Computed values

In2Pt3PdCa4 (P1) by PET-OMAD-S (machine-learned potential) -> enthalpy of formation -0.82 eV atom⁻¹
Sn2AlY (P4/mmm), H_i⁰, 32-atom supercell, elemental reference states by MACE-MPA-0 (machine-learned potential) -> defect formation energy 0.64 eV
InPt2Sc (P4/mmm), (110) face, 21.9 Å thick film by r2SCAN+SOC -> D(E) averaged from about 0.2 eV below to about 0.2 eV above EF 0.377 states/eV per atom
TiMg (P4/nmm), Mn_Mg, 1/18 substitution by HSE12s -> D(E) averaged from about 0.4 eV below to about 0.4 eV above EF 0.358 states/eV per atom, spin polarization near EF -15.10 %, largest local magnetic moment (spin contribution) 4.680 μB
TaMoS2Se2 (P2/m), sheet, 1 layer by DFT (LDA) (remark: doubtful) -> E_vac − EF 6.06 eV
vacancy-ordered double perovskite rubidium hexabromopalladate(IV), (110) face, 14.6 Å thick film by TASK -> ionization energy 6.83 eV
Ca5Si2Bi (Fmmm), neutral Ca vacancy (9-fold site), 32-atom cell, from the pure elements by DFT (r2SCAN) -> defect formation energy 1.69 eV
AuAsSe (Pca21) by DFT (LDA) (remark: doubtful: it includes the strain energy of another functional's geometry) -> enthalpy of formation 0.07 eV atom⁻¹
Ga3Co4Fe (P4/mmm), V_Ga⁰ (8-fold site), 32-atom host supercell by r2SCAN+rVV10 (remark: doubtful) -> net spin magnetisation per cell 21.21 μB
CuAsO4 (C2/c), N_O (site 2 of 2), 3.12% N-doped by LC-ωPBE -> calculated largest eigenvalue gap in the neighborhood of the Fermi level 7.755 eV, calculated HOMO-LUMO energy gap ΔEHL 7.755 eV, net spin magnetisation per cell 1 μB, largest local magnetic moment (spin contribution) 0.794 μB
SnMgO2 (Ama2), (100) face, 14.5 Å thick film by DFT-PBEsol -> ionization energy 4.48 eV
FeWV2 (Fm-3m), (110) face, 6.2 Å thick film by r2SCAN+rVV10 (remark: doubtful) -> D(E) averaged from about 0.2 eV below to about 0.2 eV above EF 0.770 states/eV per atom, spin polarization near EF -20.54 %, largest local magnetic moment (spin contribution) 2.716 μB
Ta2ZrC3 (C2/c), (010) face, 4.8 Å thick film by DFT (r2SCAN) -> D(E) averaged from about 0.2 eV below to about 0.2 eV above EF 0.501 states/eV per atom
CuI3 (P-1) by DFT-PBEsol -> D(E) averaged from about 0.4 eV below to about 0.4 eV above EF 0.547 states/eV per atom
Sc3C2 (P-3m1), S_C, 1/14 substitution by v2-sregTM -> D(E) averaged from about 0.4 eV below to about 0.4 eV above EF 0.445 states/eV per atom
Al4PtCoRu2 (Cmmm), Pt_Ru⁰, 32-atom host supercell by hybrid DFT (HSE06) -> D(E) averaged from about 0.4 eV below to about 0.4 eV above EF 0.192 states/eV per atom, spin polarization near EF 5.49 %, net spin magnetisation per cell 3.393 μB, largest local magnetic moment (spin contribution) 1.459 μB
W6IrAl (Pm-3) by DFT (r2SCAN) -> a-axis lattice constant 4.989 Å
Al6CoRh2Ru3 (Immm), (001) face, 6.3 Å thick film by HSE03 -> D(E) averaged from about 0.2 eV below to about 0.2 eV above EF 0.365 states/eV per atom
VWCo2Ge2 (Pmn21) by BLYP -> D(E) averaged from about 0.4 eV below to about 0.4 eV above EF 0.791 states/eV per atom
Zn2SrP2 (I4/mmm), (100) face, 11.7 Å thick film by hybrid DFT (HSE06) -> avg. NN distance rNN 2.518 Å, film thickness measured between the outermost atomic centers 10.32 Å, minimum distance between any two atoms 2.304 Å
In2Ga2SeTe3 (P3m1), Cd substituting for In (site 1 of 2), 1 in 8 by r2SCAN+D3(BJ) -> a-axis lattice constant 4.121 Å, c-axis length 17.04 Å, ⟨d⟩ from the doped site to its 4 NNs 2.734 Å, ΔV/V (per-atom volumes) -1.245 %
α-ThSi2-type lanthanum digermanide, Si_Ge, 1/20 substitution by DFT-PBEsol -> substitution energy E_sub 0.09 eV
face-centered cubic zirconium, W_Zr, 1/27 substitution by r2SCAN+SOC -> substitution energy E_sub 1.31 eV
Ag4Au5Pt (P4/mmm) by hybrid DFT (HSE06) -> D(E) averaged from about 0.2 eV below to about 0.2 eV above EF 0.278 states/eV per atom
Pd5Zn2Si (Pbam), (100) surface, 13.4 Å film by hybrid DFT (HSE06) (remark: doubtful: it includes the strain energy of another functional's geometry) -> surface formation energy 1.35 J m-2
Pd4SrSi2 (P42/mnm), V_Sr⁰, 28-atom supercell, elemental reference states by DFT (r2SCAN) -> defect formation energy 2.80 eV
HgCd2Te3 (Pmn21), (100) face, 9.2 Å thick film by r2SCAN+D3(BJ)-ATM -> calculated lowest direct bandgap 1.480 eV
NbHfVC3 (P3m1), v_V⁰, 24-atom host supercell by r2SCAN+SOC (remark: doubtful: the average over energy may be far from the value at the Fermi level itself, and can even change the other way) -> D(E) averaged from about 0.4 eV below to about 0.4 eV above EF 0.299 states/eV per atom
MgO2 (magnesium dioxide) (Pa-3), (110) face, 5.1 Å thick film by mBEEF -> calculated bandgap energy 2.68 eV [lab value: MgO2 (Pa-3): optical gap = 4.41 eV (nanostructure, UV-Vis absorption)]
Ti2AlC MAX phase (P63/mmc), Cr substituting for Ti, 1 in 16 by HISS -> D(E) averaged from about 0.4 eV below to about 0.4 eV above EF 0.266 states/eV per atom
Pt2CoO6, (10-10)-oriented film, thickness t ≈ 13 Å (ordered-cell indices), Se substitution at the outermost O sites by DFT-PBEsol -> net magnetic moment μ 0.40 μB per atom
Hg4ZnSe2Te3 (Cm) by MACE-MPA-0 (machine-learned potential) -> Hill-averaged shear modulus GH 14.44 GPa, modulus of elasticity (Hill average) 38.35 GPa, highest Γ-point phonon frequency of the simulation cell 177.3 cm⁻¹, mixing enthalpy with respect to Imm2 Zn5Se2Te3 and Imm2 Hg5Se2Te3 8.665 meV atom⁻¹, VRH Poisson's ratio 0.328, polycrystalline longitudinal elastic wave velocity vl 2.817 km s⁻¹